Simulation summary

BeSiP2 [R3m] / vdW-DF-cx / theoretical VBM–CBM gap 0.15 eV
Cu2MnSn [Ama2] / DFT-PBEsol (remark: not the ground state) / theoretical VBM–CBM gap 0.00 eV
MoSeTe [R3m] / HSE06@PBE / theoretical VBM–CBM gap 0.92 eV
PtNiGeSi [P21/m], (010) surface, 7.2 Å film / DFT-r2SCAN / theoretical VBM–CBM gap 0.00 eV
PtNi2Si6 [P-3m1], (11-20) surface, 7.9 Å film / DFT-PBE / theoretical VBM–CBM gap 0.00 eV
GaAl2Sb2As [Imm2], (100) slab, slab thickness = 6.4 Å / HSE06@PBE / theoretical VBM–CBM gap 0.77 eV
α-quartz silicon dioxide [P3_221] / DFT (LDA) / theoretical VBM–CBM gap 5.74 eV; vs experiment: band gap 9.0 eV (quartz, approximate)
ScYO3 [Cm] / DFT-HSE06 / theoretical VBM–CBM gap 5.54 eV; vs experiment: ScYO3 (phase not stated): band gap 5.8 eV (film, co-sputtered on Ge)
Sc4Zr3O12 (scandium zirconate) [R-3] / DFT-HSE06 / theoretical VBM–CBM gap 5.57 eV
YbTe (ytterbium monotelluride), thin (001)-oriented layer, film thickness ~12 Å / DFT-PBEsol (remark: doubtful) / theoretical VBM–CBM gap 0.00 eV
VFePd3Ni3 [P-4m2] / PW91 / theoretical VBM–CBM gap 0.00 eV
ordered InSe0.5S0.5 [R3m], 2D sheet, 2-layer-thick film / HSE06@PBE / theoretical VBM–CBM gap 1.85 eV
InP, (110) film, about 8 Å thick, with Sb for the outermost P / HSE06@PBE / theoretical VBM–CBM gap 0.98 eV
hcp nickel [P6_3/mmc], (0001) slab, slab thickness = 4.1 Å / DFT-PBEsol / theoretical VBM–CBM gap 0.00 eV; vs experiment: bulk Ni (Fm-3m): band gap 0 eV (a metal, no gap)
SrZn2Sb2 [P-3m1] / AM05 / theoretical VBM–CBM gap 0.00 eV; vs experiment: band gap 0.27 eV (polycrystal, thermal gap from the Seebeck maximum)
L12-ordered Au3Cu, (111) slab, slab thickness = 9.2 Å / WC / theoretical VBM–CBM gap 0.00 eV; vs experiment: bulk Au3Cu (ordered L1_2, Pm-3m): band gap 0 eV (metallic, no gap)